Relaxed structures from a DFT study of interstitial W in MgF2 (P42/mnm)

They can include metastable forms and reference structures, such as a clean host or a free molecule. Learned potentials proposed many of the starting structures, and made any amorphous part.

A periodic cell (F128Mg64W, charge +6), relaxed in r2SCAN with forces of up to 0.10 eV/Å left:
193
Lattice="-9.2388 -9.2388 0 9.2388 -9.2388 0 0 -9.2388 12.1788" pbc="T T T"
Mg 0.037 -18.466 0.049
F -1.407 -15.247 0.011
Mg 0.011 -13.877 0.006
Mg -4.623 -13.826 0.006
F 6.011 -12.455 0.039
F -1.383 -10.611 0.009
Mg -4.656 -9.273 0.014
Mg 4.598 -9.234 0.005
F 6.004 -7.864 0.022
F 3.256 -15.235 0.051
Mg 4.623 -13.824 0.058
Mg -0.022 -4.647 0.057
F 1.373 -3.253 0.058
F -0.943 -8.289 1.443
F -0.878 -17.563 1.538
Mg -2.319 -16.198 1.525
Mg 2.321 -16.179 1.539
F -3.706 -14.777 1.493
F 0.938 -14.789 1.496
F -5.517 -12.919 1.506
F -0.893 -12.94 1.515
Mg -6.901 -11.538 1.547
Mg -2.284 -11.545 1.498
Mg 2.275 -11.52 1.515
Mg 6.95 -11.529 1.53
F 5.489 -10.179 1.519
F -8.274 -10.141 1.535
F -3.697 -10.148 1.537
F 3.667 -8.351 1.535
F -5.535 -8.341 1.517
Mg -2.349 -6.917 1.472
Mg 2.308 -6.942 1.504
F 0.912 -5.576 1.546
F -3.719 -5.529 1.541
F -0.897 -3.702 1.546
F 3.695 -12.895 1.573
F 0.885 -10.112 1.57
F -1.375 -15.285 3.004
Mg -4.602 -13.861 2.981
Mg 0.004 -13.915 2.979
Mg 4.641 -13.839 3.025
F -3.241 -12.432 3.005
F 7.882 -10.628 3.029
Mg 4.583 -9.266 2.999
Mg -4.6 -9.206 3.017
Mg -0.12 -9.105 2.952
F -3.199 -7.83 3.044
F -1.362 -6.016 2.999
F 3.246 -6.026 3.007
Mg 0.037 -4.62 3.025
Mg 0.042 -18.491 3.05
F -3.248 -17.111 3.076
F 1.435 -17.091 3.064
F 3.222 -15.221 3.072
F -7.786 -12.497 3.064
F 6.063 -12.484 3.054
F 1.34 -12.45 3.058
F -5.942 -10.645 3.113
F -1.341 -10.637 3.113
F 3.099 -10.617 3.181
F 1.403 -7.886 3.161
Mg -2.24 -16.168 4.499
Mg 2.307 -16.136 4.539
F -3.656 -14.79 4.486
F -0.908 -13.017 4.501
Mg 2.328 -11.793 4.533
Mg -2.298 -11.697 4.494
Mg 7.012 -11.553 4.51
F 5.545 -10.229 4.454
Mg -2.306 -6.803 4.463
Mg 2.397 -6.831 4.513
F 0.931 -19.468 4.621
F -0.86 -17.56 4.564
F 3.752 -17.516 4.573
F 0.921 -14.761 4.573
F 5.506 -14.781 4.563
F -5.481 -12.987 4.572
F 3.808 -12.94 4.638
F 8.39 -12.932 4.553
Mg -6.898 -11.616 4.554
F -1.011 -8.367 4.592
F 0.889 -5.585 4.639
F 3.691 -8.385 4.713
F -3.448 -10.007 4.752
F 1.268 -10.079 5.434
Mg -4.203 -18.48 5.946
Mg -4.467 -13.921 5.996
Mg -0.1 -13.886 6.018
Mg -1.932 -9.218 6.041
F -1.446 -19.789 6.075
Mg 0.013 -18.465 6.068
Mg 4.473 -18.462 6.072
F 1.484 -17.107 6.061
F -3.138 -16.987 6.085
F 6.019 -17.041 6.1
F -1.411 -15.251 6.063
F 7.752 -15.258 6.082
F -6.022 -15.161 6.083
Mg 9.107 -13.864 6.067
Mg 4.809 -13.828 6.084
F 1.497 -12.624 6.134
F -3.215 -12.486 6.064
F 6.139 -12.431 6.076
F -1.293 -10.939 6.083
F -5.996 -10.696 6.086
F 3.362 -10.535 6.217
F 1.477 -7.884 6.213
F 3.112 -15.021 6.292
F -7.684 -12.722 6.264
W 2.042 -9.431 7.057
F -5.62 -17.607 7.344
F -3.476 -10.04 7.424
F -0.885 -22.133 7.611
Mg -2.251 -20.738 7.617
Mg 2.329 -20.675 7.627
F 0.919 -19.378 7.605
F -3.7 -19.325 7.616
F 3.751 -17.596 7.641
F -0.843 -17.52 7.603
Mg 2.284 -16.335 7.627
Mg -2.233 -16.134 7.614
F -8.615 -14.89 7.633
F -3.683 -14.766 7.61
F 0.865 -14.802 7.618
F 5.533 -14.769 7.642
Mg -6.857 -14.334 7.604
F -5.472 -13.009 7.617
F -0.899 -13.041 7.636
F 3.99 -12.807 7.615
Mg -2.331 -11.736 7.633
F -1.064 -8.433 7.594
Mg 6.931 -16.064 7.695
Mg 2.292 -13.518 7.67
F 0.68 -10.474 7.718
F 1.416 -8.363 8.535
F 2.94 -10.279 8.561
F 1.552 -21.929 8.982
F 3.088 -14.992 8.95
F -3.101 -21.671 9.143
F 3.293 -19.905 9.113
F -1.409 -19.815 9.134
Mg 0.005 -18.462 9.143
F 6.067 -17.098 9.143
F -3.226 -17.028 9.088
F -6.045 -15.208 9.11
F 1.43 -12.614 9.132
F -1.506 -10.73 9.121
Mg -0.13 -23.071 9.186
Mg -4.45 -18.456 9.19
Mg 4.671 -18.472 9.176
F 1.437 -17.081 9.17
F -1.442 -15.266 9.17
F 7.77 -15.226 9.212
Mg -4.483 -13.921 9.228
Mg 4.783 -13.793 9.189
F -3.232 -12.481 9.165
Mg -0.137 -13.887 9.252
Mg -0.335 -9.281 9.251
F -5.592 -17.601 10.513
F 0.872 -10.156 10.544
F 0.905 -24.065 10.579
F 3.736 -22.221 10.648
F 0.93 -19.451 10.595
F -0.895 -17.573 10.644
F 3.736 -17.501 10.614
F 3.727 -12.854 10.576
F -0.856 -22.133 10.686
Mg -2.261 -20.754 10.689
Mg 2.353 -20.82 10.672
F -3.762 -19.438 10.655
F 5.526 -19.39 10.659
F 8.343 -17.497 10.712
Mg -2.299 -16.202 10.693
Mg 6.881 -16.154 10.738
Mg -6.825 -16.068 10.731
Mg 2.298 -16.142 10.692
F -3.705 -14.816 10.729
F 0.881 -14.777 10.67
F 5.478 -14.788 10.671
F -0.926 -12.922 10.713
Mg 2.173 -11.65 10.718
Mg -2.353 -11.567 10.733
F -6.079 -19.876 12.11
Mg 0.032 -18.493 12.146
F -7.781 -17.085 12.12
F -3.27 -17.112 12.145
F -3.206 -21.687 12.156
F 1.423 -21.723 12.163
F 3.197 -19.86 12.173
F 1.419 -17.102 12.172
F -1.417 -15.259 12.17
F 3.202 -15.216 12.161
F -1.381 -10.611 12.164

A periodic cell (F128Mg64W, charge -1, atomic moments summing to 4.3 μB), relaxed in r2SCAN:
193
Lattice="-9.2388 -9.2388 0 9.2388 -9.2388 0 0 -9.2388 12.1788" pbc="T T T"
F 6.019 -12.449 0.012
F -5.979 -10.617 0.002
F 3.236 -10.641 -0.001
F 7.84 -10.63 0.01
Mg 4.62 -9.229 0.008
F 1.398 -7.82 0.013
F 6.02 -7.826 0.005
F 3.231 -6.001 0.031
Mg 0.026 -4.587 0.038
F 1.42 -3.187 0.006
F -3.653 -10.146 1.449
F -5.477 -8.285 1.45
F -0.916 -17.564 1.509
Mg -2.298 -16.166 1.518
Mg 2.337 -16.153 1.464
F -3.696 -14.777 1.499
F 0.905 -14.774 1.478
F -0.906 -12.974 1.48
F -5.506 -12.941 1.519
F 3.745 -12.912 1.498
Mg -2.289 -11.565 1.498
Mg -6.908 -11.525 1.523
Mg 2.33 -11.538 1.513
Mg 6.924 -11.544 1.528
F -8.337 -10.148 1.493
F 0.964 -10.122 1.504
F 5.526 -10.148 1.521
F -0.871 -8.324 1.502
F 3.704 -8.343 1.531
Mg -2.256 -6.9 1.486
Mg 2.312 -6.938 1.529
F -3.688 -5.514 1.52
F 0.933 -5.516 1.536
F -0.901 -3.691 1.541
F 1.384 -17.073 2.936
F 3.121 -15.1 2.939
F -6.006 -10.565 2.949
Mg -0.002 -18.493 3.026
F -3.206 -17.088 3.037
F -1.391 -15.251 3.028
Mg -4.605 -13.893 3.026
Mg 0.014 -13.849 3.002
Mg 4.623 -13.832 3.03
F -3.153 -12.523 3.025
F -7.812 -12.45 3.026
F 1.407 -12.443 3.015
F -1.237 -10.745 2.963
F 7.81 -10.608 3.016
Mg -4.54 -9.226 2.975
Mg 0.016 -9.243 3.027
Mg 4.63 -9.246 3.048
F -3.079 -7.841 2.956
F 1.393 -7.841 3.046
F 3.244 -6.075 3.024
F -1.358 -5.991 3.029
F 6.024 -12.438 3.064
F 3.239 -10.654 3.054
Mg 0.035 -4.593 3.058
F 3.977 -17.103 4.147
F -3.38 -10.145 4.247
Mg 2.227 -16.135 4.417
F 0.802 -19.472 4.502
F -0.843 -17.506 4.545
F -3.716 -14.814 4.543
F 0.951 -14.718 4.496
F -5.596 -13.138 4.516
Mg -2.148 -11.612 4.502
Mg -2.282 -6.92 4.524
Mg -2.298 -16.172 4.561
F 5.544 -14.742 4.551
F -0.841 -13.008 4.58
F 3.7 -12.968 4.586
F 8.325 -12.954 4.559
Mg 2.304 -11.555 4.565
Mg -6.92 -11.528 4.591
Mg 6.99 -11.501 4.58
F 0.927 -10.14 4.561
F 5.544 -10.146 4.567
F 3.698 -8.36 4.562
F -0.909 -8.348 4.565
Mg 2.312 -6.945 4.56
F 0.922 -5.54 4.565
F 2.165 -17.68 5.615
Mg 4.063 -17.314 6.041
F 1.332 -21.707 6.104
F -1.344 -19.83 6.084
Mg 0.189 -18.299 6.09
F -3.225 -17.091 6.068
F 5.962 -16.914 6.093
F 3.293 -15.397 6.091
F -6.009 -15.349 6.089
F -1.53 -15.172 6.079
Mg -4.652 -13.955 6.086
Mg 0.059 -13.999 6.133
Mg 4.667 -13.811 6.085
F -3.182 -12.536 6.078
F 1.384 -12.454 6.064
F 6.046 -12.42 6.087
W -4.721 -10.664 6.068
F -1.341 -10.705 6.088
F 3.228 -10.662 6.094
Mg 4.624 -9.254 6.087
Mg 0.002 -9.246 6.085
F 1.385 -7.848 6.086
F -1.376 -6.031 6.078
Mg 0.001 -4.625 6.086
F 0.641 -16.3 6.523
F -0.927 -22.208 7.61
Mg 2.345 -20.767 7.583
Mg -2.249 -20.733 7.593
F -3.686 -19.375 7.609
F 0.959 -19.294 7.64
F -5.535 -17.591 7.605
Mg -6.93 -16.186 7.613
Mg -2.294 -16.193 7.602
Mg 6.958 -16.149 7.629
F -8.327 -14.787 7.611
F -3.701 -14.813 7.623
F 5.536 -14.74 7.612
F -0.897 -12.998 7.613
F 3.697 -12.962 7.595
Mg 2.284 -11.569 7.616
F 0.922 -10.136 7.601
F -0.923 -8.353 7.614
F -1.044 -17.689 7.677
Mg 2.118 -16.007 7.748
F -5.594 -13.142 7.659
Mg -2.184 -11.583 7.671
F 1.132 -14.371 7.79
F 3.631 -17.284 7.899
F -3.401 -10.106 7.916
Mg 0.022 -23.081 9.118
F -3.213 -21.674 9.107
F 1.395 -21.672 9.128
Mg -4.6 -18.472 9.119
Mg -0.008 -18.481 9.146
F -7.848 -17.081 9.126
F -5.991 -15.318 9.146
F -1.338 -15.257 9.116
F 7.865 -15.251 9.141
Mg -4.599 -13.9 9.145
Mg 4.627 -13.824 9.143
F -3.176 -12.502 9.149
F 3.25 -10.638 9.114
Mg 0.019 -9.248 9.142
F -1.358 -19.917 9.16
F 3.236 -19.858 9.231
Mg 4.618 -18.456 9.154
F -3.231 -17.048 9.15
F 1.304 -16.99 9.231
F 6.013 -17.011 9.154
F 3.19 -15.157 9.23
Mg -0.006 -13.763 9.216
F 1.353 -12.316 9.216
F -1.251 -10.738 9.208
F 0.932 -24.001 10.633
F -0.906 -22.202 10.647
Mg -2.298 -20.798 10.646
F -3.68 -19.38 10.634
F -5.528 -17.583 10.641
F 8.317 -17.573 10.645
Mg -6.923 -16.18 10.64
Mg -2.269 -16.152 10.639
F 3.721 -22.205 10.655
Mg 2.317 -20.795 10.657
F 0.923 -19.381 10.668
F 5.555 -19.359 10.693
F -0.922 -17.584 10.675
F 3.712 -17.537 10.699
Mg 6.931 -16.154 10.66
Mg 2.317 -16.136 10.701
F -3.67 -14.762 10.67
F 0.926 -14.711 10.703
F 5.547 -14.736 10.659
F -0.937 -12.944 10.728
F 3.732 -12.902 10.669
Mg -2.323 -11.534 10.675
Mg 2.344 -11.491 10.676
F 0.963 -10.082 10.686
Mg 0.015 -23.104 12.15
Mg -4.578 -18.458 12.147
F -6.002 -15.246 12.138
Mg -0.006 -27.702 12.177
F 1.394 -26.297 12.154
F -1.384 -24.504 12.168
Mg -4.613 -23.083 12.177
F -3.206 -21.699 12.162
F 1.41 -21.699 12.177
F -1.367 -19.898 12.163
Mg 0.018 -18.482 12.173
F -3.186 -17.052 12.153
F -1.358 -15.24 12.166
Mg -4.603 -13.855 12.173

A periodic cell (F128Mg64W, charge +1, atomic moments summing to 0.9 μB), relaxed in r2SCAN with forces of up to 0.12 eV/Å left:
193
Lattice="-9.2388 -9.2388 0 9.2388 -9.2388 0 0 -9.2388 12.1788" pbc="T T T"
F -1.362 -15.316 0.037
F 3.186 -15.281 0.039
Mg 4.607 -13.851 0.01
Mg -0.008 -13.85 0.02
F 6.018 -12.459 0.009
F 3.24 -10.657 0.003
W -6.928 -9.239 0.001
Mg -0.009 -9.228 0.002
F 6.066 -7.855 0.002
F 3.242 -6.039 0.007
F -1.391 -1.423 0.007
Mg 8.86 -9.055 0.151
F 1.008 -16.847 0.519
F -3.719 -14.705 1.52
F 3.679 -12.971 1.535
F -5.541 -12.93 1.495
F -0.974 -12.941 1.512
Mg 6.931 -11.566 1.542
Mg -2.329 -11.549 1.537
Mg 2.294 -11.54 1.517
F 0.9 -10.136 1.51
F 5.564 -10.136 1.521
F -0.945 -8.335 1.519
F 3.713 -8.332 1.502
Mg -2.309 -6.91 1.526
Mg 2.311 -6.933 1.517
F -3.723 -5.525 1.525
F 0.925 -5.506 1.515
F -0.897 -3.712 1.507
Mg -2.388 -16.101 1.575
F 0.921 -14.557 1.603
Mg -6.967 -11.612 1.567
F -3.739 -10.122 1.554
F -8.323 -9.957 1.603
F -1.146 -17.597 1.733
Mg 2.245 -15.914 1.702
F -5.876 -8.304 1.679
F 6.03 -12.453 3.045
F -1.413 -10.637 3.043
F 3.237 -10.644 3.019
Mg -0.005 -9.238 3.038
Mg 4.618 -9.231 3.029
F -3.291 -7.821 3.011
F 1.385 -7.827 3.028
F -1.405 -6.032 3.04
F 3.219 -6.011 3.031
Mg -0.014 -4.635 3.05
F -3.309 -16.996 3.085
F -1.42 -15.22 3.072
Mg -4.649 -13.831 3.056
Mg -0.063 -13.773 3.096
Mg 4.643 -13.829 3.064
F -7.889 -12.438 3.063
F -3.262 -12.422 3.05
F 1.356 -12.394 3.051
F -6.04 -10.669 3.064
F 7.889 -10.667 3.052
Mg -4.695 -9.221 3.072
Mg -0.049 -18.4 3.169
F 1.283 -16.937 3.168
F 3.241 -15.201 3.167
Mg 2.315 -11.535 4.542
F 5.563 -10.134 4.531
F 3.687 -8.347 4.547
F 0.914 -19.346 4.602
F 3.659 -17.563 4.598
Mg -2.344 -16.128 4.591
F 5.551 -14.766 4.562
F -3.714 -14.714 4.571
F 0.896 -14.706 4.588
F 8.321 -12.976 4.57
F -5.568 -12.94 4.571
F -0.962 -12.915 4.606
F 3.721 -12.934 4.571
Mg 6.948 -11.553 4.569
Mg -6.959 -11.54 4.602
Mg -2.343 -11.512 4.582
F -3.735 -10.119 4.561
F 0.921 -10.131 4.554
F -0.93 -8.343 4.55
Mg -2.324 -6.949 4.559
Mg 2.314 -6.93 4.552
F 0.923 -5.529 4.554
F -0.979 -17.559 4.657
Mg 2.28 -16.131 4.651
F 3.252 -10.653 6.046
Mg 4.632 -9.242 6.038
F 1.381 -21.693 6.107
F -1.36 -19.911 6.083
Mg -0.013 -18.473 6.14
Mg 4.608 -18.478 6.107
F 1.366 -17.062 6.132
F -3.259 -17.043 6.095
F -6 -15.262 6.072
F 3.23 -15.264 6.128
F -1.414 -15.244 6.105
Mg 4.638 -13.874 6.074
Mg -4.63 -13.831 6.093
Mg -0.019 -13.842 6.105
F 1.388 -12.452 6.05
F 6.033 -12.472 6.073
F -3.25 -12.414 6.105
F -6.017 -10.648 6.106
F -1.4 -10.621 6.095
Mg 0.012 -9.238 6.072
F -3.221 -7.855 6.084
F 1.398 -7.83 6.073
F -1.37 -6.062 6.073
Mg 0.011 -4.645 6.085
F -3.641 -19.396 7.521
Mg 2.339 -11.584 7.528
F -0.905 -22.24 7.607
Mg -2.276 -20.826 7.587
Mg 2.305 -20.786 7.627
F 0.932 -19.369 7.631
F -5.533 -17.609 7.576
F -0.943 -17.581 7.647
F 3.697 -17.586 7.624
Mg -6.9 -16.176 7.577
Mg -2.329 -16.163 7.61
Mg 2.303 -16.18 7.638
Mg 6.963 -16.204 7.597
F -8.29 -14.776 7.608
F 0.898 -14.782 7.607
F 5.581 -14.8 7.573
F -3.702 -14.739 7.608
F 3.723 -13.01 7.591
F -5.543 -12.948 7.625
F -0.933 -12.95 7.616
Mg -2.296 -11.527 7.62
F 0.959 -10.153 7.581
F -3.69 -10.134 7.629
F -0.885 -8.358 7.618
Mg -4.571 -18.555 9.01
F 1.378 -12.513 9.012
F 3.335 -10.778 9.011
Mg 0.029 -23.123 9.123
F -3.199 -21.736 9.107
F 1.401 -21.705 9.148
F -1.31 -19.959 9.093
Mg 0.002 -18.485 9.149
Mg 4.624 -18.478 9.14
F 6.032 -17.078 9.136
F -7.82 -17.046 9.114
F -3.271 -17.048 9.126
F -5.97 -15.277 9.117
F -1.412 -15.262 9.133
F 3.263 -15.321 9.128
F 7.881 -15.294 9.128
Mg -0.024 -13.886 9.114
Mg 4.682 -13.942 9.083
Mg -4.606 -13.842 9.129
F -3.215 -12.445 9.139
Mg 0.075 -9.255 9.107
F 3.233 -19.889 9.151
F 1.382 -17.073 9.159
F -1.329 -10.655 9.169
F -3.474 -19.358 10.447
Mg 2.374 -11.801 10.477
F 1.256 -10.172 10.501
Mg -2.231 -20.854 10.604
F -5.536 -17.758 10.576
F 8.357 -17.593 10.624
Mg 6.948 -16.166 10.641
Mg -6.892 -16.104 10.612
Mg -2.311 -16.149 10.636
F 0.94 -14.745 10.644
F 3.698 -13.158 10.577
F 0.921 -24.025 10.685
F -0.9 -22.25 10.659
F 3.694 -22.209 10.663
Mg 2.308 -20.783 10.662
F 0.906 -19.384 10.677
F 5.563 -19.381 10.66
F -0.945 -17.579 10.657
F 3.719 -17.58 10.669
Mg 2.325 -16.176 10.662
F -3.723 -14.764 10.672
F 5.593 -14.775 10.668
F -0.897 -12.952 10.654
Mg -2.311 -11.567 10.652
F -5.63 -20.105 11.663
Mg -4.242 -18.66 12.028
F -3.256 -21.639 12.142
F 1.433 -12.434 12.141
F 1.378 -21.677 12.172
F -1.446 -19.861 12.177
Mg 4.628 -18.488 12.177
F -3.23 -17.053 12.172
F 1.379 -17.059 12.176
F -1.399 -15.256 12.17
Mg 0.012 -13.864 12.168
Mg 4.627 -13.865 12.16

A periodic cell (F52Mg26W, charge +3, atomic moments summing to 2.9 μB), relaxed in r2SCAN with forces of up to 0.25 eV/Å left:
79
Lattice="9.2388 0 -3.0447 0 4.6194 -9.1341 4.6194 9.2388 0" pbc="T T T"
F 10.465 13.09 -10.797
F 10.224 8.526 -10.662
F 8.229 9.947 -10.651
Mg 11.515 11.27 -10.699
Mg 6.936 7.201 -10.614
F 7.983 5.378 -10.516
Mg 9.401 4.619 -9.219
F 10.553 6.17 -9.197
F 3.28 7.819 -9.152
F 12.447 12.394 -9.178
W 2.295 4.614 -9.139
Mg 6.487 4.575 -9.077
F 5.923 6.336 -9.132
F 1.28 6.369 -9.118
F 7.966 7.798 -9.09
Mg 4.609 9.235 -9.133
Mg 9.274 9.234 -9.088
F 5.936 10.65 -9.115
F 10.562 10.707 -9.114
F 7.933 12.102 -9.149
F 8.06 5.372 -7.828
F 1.142 3.737 -7.649
F 5.661 3.731 -7.608
F 3.437 5.488 -7.634
Mg 6.956 7.095 -7.554
F 10.27 8.413 -7.57
F 5.629 8.477 -7.576
F 3.649 9.977 -7.554
F 12.917 10.053 -7.556
Mg 2.338 7.202 -7.544
F 8.315 9.971 -7.534
Mg 6.94 11.268 -7.534
Mg 11.533 11.368 -7.539
F 7.879 3.18 -6.172
Mg 4.58 4.612 -6.162
Mg 9.149 4.658 -6.17
F 5.936 6.095 -6.175
F 10.481 6.109 -6.16
F 3.254 3.122 -6.148
F 7.975 7.741 -6.017
F 3.318 7.798 -6.02
Mg 4.657 9.204 -6.01
Mg 9.306 9.195 -6.011
F 5.923 10.681 -6.018
F 10.575 10.674 -6.007
Mg 2.297 2.305 -4.567
Mg 6.916 2.48 -4.639
F 0.938 3.793 -4.606
F 5.538 3.799 -4.623
F 10.138 3.879 -4.644
F 8.181 5.435 -4.611
F 3.603 5.472 -4.64
Mg 11.501 6.755 -4.623
Mg 6.885 6.904 -4.582
F 12.798 10.124 -4.568
Mg 2.33 6.95 -4.549
F 5.611 8.379 -4.494
F 8.277 10.057 -4.529
F 10.393 8.477 -4.35
F 7.89 3.143 -3.068
F 3.289 3.17 -3.114
Mg 4.559 4.644 -3.124
Mg 9.177 4.619 -3.091
F 5.897 6.05 -3.113
F 10.489 6.05 -3.091
Mg 11.964 9.272 -3.104
F 1.339 1.491 -2.987
F 6.004 1.454 -2.994
F 12.534 7.512 -3.042
F 7.901 7.68 -2.98
F 3.281 7.756 -2.956
Mg 4.637 9.236 -2.971
Mg 9.051 9.232 -2.96
Mg 2.274 2.58 -1.599
F 5.564 3.872 -1.578
F 3.587 5.371 -1.556
Mg 6.876 6.652 -1.589
F 3.455 0.875 -1.482
F 5.777 8.363 -1.496

A periodic cell (F52Mg26W, charge +6), relaxed in HSE06 with forces of up to 0.10 eV/Å left:
79
Lattice="9.2388 0 -3.0447 0 4.6194 -9.1341 4.6194 9.2388 0" pbc="T T T"
F 8.25 5.388 -10.776
F 10.135 12.916 -10.737
F 8.301 10.155 -10.611
Mg 11.412 11.425 -10.641
Mg 7.09 6.91 -10.461
F 10.116 8.34 -10.496
F 12.461 12.37 -9.272
Mg 9.208 4.552 -9.207
F 10.568 6.01 -9.154
F 3.131 8.103 -9.219
F 7.868 12.518 -9.179
Mg 0.17 4.649 -9.112
Mg 4.678 4.598 -9.104
F 6.049 5.981 -9.125
F 1.385 6.117 -9.106
Mg 4.887 9.203 -9.069
Mg 9.118 9.334 -9.056
F 6.157 10.635 -9.056
F 10.651 10.534 -9.034
F 7.916 7.806 -8.941
F 8.314 5.43 -7.686
F 3.711 10.158 -7.705
Mg 11.617 11.608 -7.731
F 5.509 12.912 -7.66
F 5.536 3.653 -7.567
F 3.725 5.614 -7.639
Mg 6.904 6.728 -7.569
Mg 2.292 6.98 -7.56
Mg 6.997 11.695 -7.642
F 8.278 10.123 -7.484
F 12.972 10.073 -7.51
F 5.725 8.407 -7.417
F 10.528 8.39 -6.765
F 7.977 3.157 -6.269
Mg 9.245 4.636 -6.216
F 3.208 3.265 -6.082
Mg 4.547 4.636 -6.125
Mg 4.414 9.299 -6.124
F 6.02 5.873 -6.046
F 10.75 5.9 -5.994
F 7.938 7.501 -6.041
F 3.151 7.824 -5.959
Mg 7.358 9.273 -6.045
F 10.787 10.562 -5.961
F 6.039 10.671 -6.043
W 11.306 8.976 -5.149
F 5.797 8.415 -4.79
F 12.865 10.095 -4.823
Mg 7.191 3.241 -4.605
F 0.963 3.783 -4.617
Mg 2.308 6.651 -4.609
Mg 2.4 2.546 -4.489
F 5.396 3.6 -4.532
F 10.135 3.733 -4.519
F 8.114 5.093 -4.536
F 3.792 5.51 -4.49
Mg 6.923 6.711 -4.549
F 9.903 8.024 -4.502
F 8.191 10.123 -4.5
F 6.109 0.842 -3.676
F 12.169 8.114 -3.692
Mg 5.08 9.266 -3.221
F 7.728 7.773 -3.083
F 1.516 1.547 -3.022
Mg 4.754 4.599 -2.982
F 10.607 5.887 -3.032
F 6.077 5.959 -3.016
F 3.409 7.969 -2.97
F 7.907 3.053 -2.908
Mg 9.19 4.543 -2.85
Mg 8.982 9.17 -2.937
F 3.108 3.514 -2.805
F 3.81 0.993 -1.482
F 5.63 3.576 -1.511
Mg 6.912 6.915 -1.48
F 5.587 8.433 -1.547
Mg 2.374 2.231 -1.435
Mg 2.323 5.045 -1.397
F 4.061 5.622 -1.438

A periodic cell (F52Mg26W, charge +4, net moment 2 μB), relaxed in HSE06:
79
Lattice="9.2388 0 -3.0447 0 4.6194 -9.1341 4.6194 9.2388 0" pbc="T T T"
F 10.486 13.105 -10.8
F 10.254 8.544 -10.689
Mg 11.535 11.272 -10.699
Mg 6.968 7.214 -10.617
F 8.249 9.943 -10.626
F 8.017 5.381 -10.516
Mg 9.414 4.659 -9.187
F 10.615 6.167 -9.241
F 3.327 7.779 -9.164
F 12.489 12.406 -9.195
W 2.322 4.621 -9.135
Mg 6.535 4.592 -9.087
F 1.317 6.333 -9.125
F 5.934 6.346 -9.141
F 8.012 7.784 -9.094
Mg 4.632 9.243 -9.136
Mg 9.325 9.212 -9.089
F 5.938 10.706 -9.107
F 10.576 10.72 -9.117
F 7.952 12.15 -9.147
F 3.425 5.435 -7.753
F 8.081 5.386 -7.824
F 1.199 3.837 -7.739
F 5.676 3.754 -7.627
Mg 6.979 7.114 -7.56
F 10.334 8.41 -7.581
F 5.686 8.532 -7.584
F 3.637 9.94 -7.567
F 12.921 10.066 -7.583
Mg 2.373 7.267 -7.538
F 8.364 9.953 -7.545
Mg 6.986 11.208 -7.525
Mg 11.546 11.389 -7.55
F 3.265 3.135 -6.187
F 7.901 3.18 -6.173
Mg 9.147 4.685 -6.163
F 5.931 6.124 -6.187
F 10.503 6.124 -6.165
Mg 4.653 4.585 -6.135
F 8 7.743 -6.017
F 3.394 7.764 -6.026
Mg 4.682 9.222 -6.017
Mg 9.356 9.182 -6.018
F 5.916 10.735 -6.028
F 10.602 10.687 -6.009
F 3.624 5.435 -4.655
Mg 2.322 2.314 -4.568
Mg 6.958 2.478 -4.632
F 0.973 3.818 -4.598
F 5.581 3.8 -4.599
F 10.14 3.915 -4.637
F 8.169 5.457 -4.601
Mg 11.524 6.752 -4.622
Mg 6.883 6.931 -4.588
F 12.828 10.113 -4.554
Mg 2.381 6.936 -4.549
F 5.64 8.431 -4.482
F 8.292 10.049 -4.538
F 10.422 8.48 -4.357
F 3.349 3.132 -3.108
F 7.928 3.147 -3.065
Mg 4.583 4.644 -3.121
Mg 9.178 4.655 -3.092
F 5.87 6.102 -3.111
F 10.491 6.083 -3.088
Mg 11.968 9.275 -3.094
F 6.014 1.46 -2.987
F 12.569 7.521 -3.041
F 3.333 7.743 -2.95
Mg 9.089 9.207 -2.994
Mg 4.611 9.282 -3.002
F 1.38 1.492 -2.949
F 7.888 7.7 -2.941
Mg 2.277 2.66 -1.612
F 5.627 3.927 -1.571
F 3.578 5.335 -1.553
Mg 6.891 6.601 -1.599
F 3.446 0.792 -1.397
F 5.838 8.432 -1.384

A periodic cell (F52Mg26W, charge +2, net moment 2 μB), relaxed in HSE06:
79
Lattice="9.2388 0 -3.0447 0 4.6194 -9.1341 4.6194 9.2388 0" pbc="T T T"
F 10.164 8.368 -10.669
Mg 11.556 11.449 -10.658
F 10.244 12.949 -10.728
F 8.248 5.555 -10.571
Mg 6.936 7.055 -10.642
F 8.328 10.136 -10.631
F 10.675 6.022 -9.183
F 12.465 12.476 -9.171
Mg 5.179 4.498 -9.072
W 2.317 4.633 -9.128
Mg 9.239 4.66 -9.099
F 6.073 6.136 -9.123
F 3.195 7.807 -9.144
F 7.889 7.878 -9.131
Mg 9.296 9.236 -9.113
Mg 4.627 9.252 -9.127
F 6.058 10.698 -9.111
F 10.641 10.683 -9.099
F 8.307 12.323 -8.881
F 0.951 3.825 -7.769
F 3.801 5.384 -7.767
F 8.312 5.555 -7.619
Mg 6.988 7.014 -7.584
Mg 2.322 7.054 -7.563
F 10.227 8.335 -7.613
F 5.577 8.387 -7.626
F 8.347 10.027 -7.574
F 3.714 10.099 -7.599
F 12.963 10.12 -7.641
Mg 11.64 11.511 -7.574
Mg 7.008 11.35 -7.527
F 5.774 3.772 -7.446
F 3.217 3.222 -6.123
F 7.907 3.191 -6.058
Mg 9.189 4.675 -6.099
F 10.613 6.04 -6.118
F 5.972 6.103 -6.106
F 3.296 7.794 -6.083
Mg 4.657 9.213 -6.081
Mg 9.303 9.21 -6.066
F 5.993 10.664 -6.058
F 10.585 10.693 -6.107
Mg 4.661 4.617 -6.048
F 7.88 7.845 -6.047
F 12.718 10.113 -4.719
Mg 2.317 2.323 -4.56
Mg 6.853 2.374 -4.591
F 0.914 3.731 -4.574
F 10.145 3.858 -4.592
F 3.689 5.508 -4.587
F 8.265 5.55 -4.552
Mg 2.339 6.922 -4.552
Mg 11.504 6.871 -4.581
Mg 6.915 6.963 -4.568
F 5.529 3.764 -4.524
F 10.181 8.33 -4.546
F 5.564 8.376 -4.533
F 8.339 10.153 -4.546
Mg 8.693 0.148 -3.094
F 3.26 3.221 -3.062
F 7.851 3.202 -3.066
Mg 9.196 4.648 -3.052
Mg 9.253 9.225 -3.066
Mg 4.592 9.267 -3.072
F 1.416 1.424 -2.997
F 6.027 1.408 -2.994
Mg 4.596 4.672 -3.039
F 10.603 6.007 -3.034
F 5.957 6.091 -3.037
F 12.419 7.749 -3.041
F 3.281 7.782 -3.015
F 7.817 7.863 -2.982
Mg 2.246 2.535 -1.593
Mg 6.931 6.831 -1.557
F 5.539 3.786 -1.521
F 3.676 5.498 -1.494
F 3.682 0.821 -1.351
F 5.452 8.501 -1.353
F 0.946 1.562 -0.24
